Calculated properties

Calculations on AuSbO2 (space group R-3m) with GGA-PBEsol yield an a-axis lattice constant of 3.612 Å, a c-axis lattice parameter of 18.25 Å, a density of 8.476 g cm⁻³ and a mean nearest-neighbour (NN) spacing of 2.090 Å.
Calculations on PbMoO3 (space group Pm-3m) (at 20 GPa) with r²SCAN yield an a-axis lattice constant of 3.888 Å, a density of 9.919 g cm⁻³ and a mean nearest-neighbour (NN) spacing of 2.105 Å. As measured, PbMoO3 (Pm-3m) at ambient pressure has a = 3.999 Å (neutron powder diffraction at room temperature).